DFT results

HSE06 gives CrRhO₃ (space group #161) a calculated least direct gap of 3.24 eV, a density of 6.72 g/cm³ and an energy above competing phases of -7 meV/atom.
In experiments on SnS (alpha-SnS, orthorhombic Pnma), the smallest direct gap is 1.3 eV (single crystal, 300 K, spectroscopic ellipsometry). r2SCAN+rVV10 gives stannous sulfide (space group #40) a calculated least direct gap of 1.14 eV.
HSEsol gives In₃TaO₇ (space group #2) a calculated least direct gap of 4.41 eV, a calculated band gap with spin-orbit coupling of 4.27 eV, a density of 8.05 g/cm³ and an energy above competing phases of 87 meV/atom.
HSE06 predicts that arsenic anhydride (space group #92) has a calculated least direct gap of 3.79 eV.